Sr₂SiGeO₆ (space group P4/mmm), 1:1 superlattice by r²SCAN => cell volume per atom 10 Å^3/atom
Ru₂P₂SeS (space group Pc), 2:2 superlattice by r²SCAN => ΔHf -0.6 eV atom⁻¹
NbRu2Zn (space group P4/mmm) by PBEsol => N(E) within ~0.4 eV of EF 0.594 states/eV per atom
Mg₂PtCu₃ (space group R3̄m) by vdW-DF2 => N(E) within ~0.4 eV of EF 0.284 states/eV per atom
CuNiZn₂Ge (space group P2/m), 1:1 superlattice by PBEsol => N(E) within ~0.4 eV of EF 0.281 states/eV per atom, polycrystalline shear modulus in the Voigt-Reuss-Hill approximation 60.60 GPa, Young's modulus (Voigt–Reuss–Hill average) 156.8 GPa, Poisson's ratio νH in the Hill approximation 0.294, speed of sound (longitudinal, polycrystalline) 5.136 km s⁻¹, polycrystalline shear wave velocity 2.775 km s⁻¹
tetragonal scheelite BiVO4 (space group I41/a) by TM => cell volume per atom 13 Å^3/atom; vs observed: BiVO4 (Pbcn): volume = 13.51 Å³/atom (diffraction)
Ni₂In₃ (space group P3̄m1) by r²SCAN => cell parameter a 4.375 Å, c lattice constant 5.306 Å, mass per unit volume 8.718 g/cm^3, mean nearest-neighbour (NN) spacing 2.627 Å, average distance between In and its 6 nearest neighbours 2.719 Å; vs observed: a = 4.387, c = 5.295 Å (diffraction)
V₄MnCrAl₂ (space group P4̄m2), 1:1 superlattice by PET-OMat-S (machine-learned potential) => polycrystalline shear modulus in the Voigt-Reuss-Hill approximation 53.40 GPa, Young's modulus (Voigt–Reuss–Hill average) 142.7 GPa, max. Γ phonon freq. (computed cell) 396.9 1/cm, Poisson's ratio νH in the Hill approximation 0.336, speed of sound (longitudinal, polycrystalline) 6.111 km s⁻¹, polycrystalline shear wave velocity 3.038 km s⁻¹